Simulation summary

At the r²SCAN level, orthorhombic Pd2Sn shows a ρ_a(300 K) of 19 uOhm cm, a b-axis resistivity at 300 K of 16 uOhm cm and a c-axis resistivity at 300 K of 24 uOhm cm.
According to r²SCAN, NiPd2Zn3 [P4/mmm] has a ρ_a(300 K) of 6.7 uOhm cm and a c-axis resistivity at 300 K of 4.8 uOhm cm.
According to r²SCAN, Mg2AgAu4Zn [P4/mmm, tetragonal] has a ρ_a(300 K) of 6.8 uOhm cm and a c-axis resistivity at 300 K of 7.6 uOhm cm.
At the r²SCAN level, WRh3 [P6_3/mmc, hexagonal] shows a ρ_a(300 K) of 23 uOhm cm and a c-axis resistivity at 300 K of 19 uOhm cm.
According to r²SCAN, Tb2Ni2Al [Immm, orthorhombic] has a ρ_a(300 K) of 20 uOhm cm, a b-axis resistivity at 300 K of 53 uOhm cm and a c-axis resistivity at 300 K of 33 uOhm cm.
At the r²SCAN level, ScCoC2 [P4/nmm, tetragonal] shows a ρ_a(300 K) of 14 uOhm cm and a c-axis resistivity at 300 K of 8.4 uOhm cm.
According to r²SCAN, Zr3S [Cmcm, orthorhombic] has a ρ_a(300 K) of 60 uOhm cm, a b-axis resistivity at 300 K of 63 uOhm cm and a c-axis resistivity at 300 K of 79 uOhm cm.
At the r²SCAN level, SrPd5 [P6/mmm, hexagonal] shows a ρ_a(300 K) of 23 uOhm cm and a c-axis resistivity at 300 K of 17 uOhm cm.
According to PBEsol, CaCo2As2 [I4/mmm] has a ρ_a(300 K) of 31 uOhm cm and a c-axis resistivity at 300 K of 17 uOhm cm.
At the PBEsol + SOC level, ScTeS [Cmcm, orthorhombic] shows a ρ_a(300 K) of 75 uOhm cm, a b-axis resistivity at 300 K of 180 uOhm cm and a c-axis resistivity at 300 K of 9.2 uOhm cm.
According to PBEsol + SOC, Ca2IrPdZn [Imm2, orthorhombic] has a ρ_a(300 K) of 13 uOhm cm, a b-axis resistivity at 300 K of 19 uOhm cm and a c-axis resistivity at 300 K of 15 uOhm cm.
According to r²SCAN, NiRh4Zn5 [P4/mmm, tetragonal] has a ρ_a(300 K) of 5.0 uOhm cm and a c-axis resistivity at 300 K of 8.5 uOhm cm.
According to r²SCAN, hafnium indium carbide MAX phase [P6_3/mmc, hexagonal] has a ρ_a(300 K) of 9.2 uOhm cm and a c-axis resistivity at 300 K of 46 uOhm cm. In the lab, it shows a resistivity of 20 μΩ cm (polycrystal, 295 K).
At the PBEsol + SOC level, Zr4Sb2AsP [P-3m1, trigonal] shows a ρ_a(300 K) of 33 uOhm cm and a c-axis resistivity at 300 K of 50 uOhm cm.
At the r²SCAN level, TbPdTl [P-62m, hexagonal] shows a ρ_a(300 K) of 89 uOhm cm and a c-axis resistivity at 300 K of 30 uOhm cm.
At the r²SCAN level, SrPtIn2 [Cmcm, orthorhombic] shows a ρ_a(300 K) of 21 uOhm cm, a b-axis resistivity at 300 K of 35 uOhm cm and a c-axis resistivity at 300 K of 16 uOhm cm.
At the r²SCAN level, Sr2Pd3Ag [R-3m, rhombohedral] shows a ρ_a(300 K) of 14 uOhm cm and a c-axis resistivity at 300 K of 11 uOhm cm.
At the r²SCAN level, HfZr2N3 [P-3m1] shows a ρ_a(300 K) of 16 uOhm cm and a c-axis resistivity at 300 K of 18 uOhm cm.
According to r²SCAN, C49 TiSi2 [Cmcm] has a ρ_a(300 K) of 14 uOhm cm, a b-axis resistivity at 300 K of 37 uOhm cm and a c-axis resistivity at 300 K of 13 uOhm cm. Experiment gives it a resistivity of 123 μΩ cm (C49) and a resistivity of 60 μΩ cm (C49).
At the r²SCAN level, PrOs2Si2 [I4/mmm, tetragonal] shows a ρ_a(300 K) of 21 uOhm cm and a c-axis resistivity at 300 K of 10 uOhm cm.
According to r²SCAN, Er3Ir3Ga8 [Immm] has a ρ_a(300 K) of 52 uOhm cm, a b-axis resistivity at 300 K of 52 uOhm cm and a c-axis resistivity at 300 K of 120 uOhm cm.
At the r²SCAN level, Pt3Sn4 [R-3m, rhombohedral] shows a ρ_a(300 K) of 11 uOhm cm and a c-axis resistivity at 300 K of 26 uOhm cm.
According to r²SCAN, D023-ZrGa3 has a ρ_a(300 K) of 10 uOhm cm and a c-axis resistivity at 300 K of 25 uOhm cm.
According to r²SCAN, Mg2ZrN2 [P-3m1, trigonal] has a ρ_a(300 K) of 12 uOhm cm and a c-axis resistivity at 300 K of 82 uOhm cm.